We ran r²SCAN on a two-dimensional structure of TiSSe (lattice fixed to that of MoSSe) and found that its mean NN distance is 2.428 Å, its thickness d from the bottommost to the topmost atom is 3.373 Å and its mean bond length between the Ti site and its 6 nearest neighbours is 2.461 Å.
We ran PBEsol on TaNbP2 in P-6m2 and found that its DOS near EF (about ±0.2 eV) is 0.176 states/eV per atom and its ⟨vF⟩ is 3.519 10⁵ m/s.
We ran PBE on MoReTe4 in P-6m2 (at 3 GPa) and found that its near-EF spin polarization is 55.78 % and its maximum site-projected spin moment is 0.831 μ_B.
When a two-dimensional structure of MoSSe is calculated with PBEsol, the mean NN distance is 2.435 Å, the thickness d from the bottommost to the topmost atom is 3.224 Å, the cell parameter a is 3.202 Å and the mean bond length between the Mo site and its 6 nearest neighbours is 2.454 Å.
When LiInO2 in P63/mmc is calculated with MACE-MPA-0 (machine-learned potential), the ΔEf is -1.75 eV atom⁻¹.
When beta-cristobalite SiO2 in I-42d ((001)-plane biaxial strain: +0.5%) is calculated with LDA, the volume is 14.9 A^3/atom. In the lab, unstrained SiO2 (P3121) shows a volume of 12.62 Å³/atom (diffraction).
We ran PBE+U on CuMn3O2F6 in P21/c and found that its volume is 12.1 A^3/atom.
When HfPbCSn in P3m1 is calculated with r²SCAN, the DOS near EF (about ±0.2 eV) is 0.611 states/eV per atom.
We ran PBEsol on MnCo6Pt in P4/mmm (+2% uniaxial strain along [110]) (remark: doubtful) and found that its net spin moment is 0.67 Bohr magnetons per atom.
We ran LAK on TlVCGe in R3m (remark: doubtful: it includes the strain energy of another functional's geometry) and found that its ΔEf is 0.97 eV atom⁻¹.
We ran r²SCAN+rVV10 on In2B4N5As in Cm (remark: doubtful) and found that its DOS near EF (about ±0.4 eV) is 0.103 states/eV per atom.
We ran PBE on LiCdPO4 in I-4 and found that its CBM effective mass is 0.57 m_e.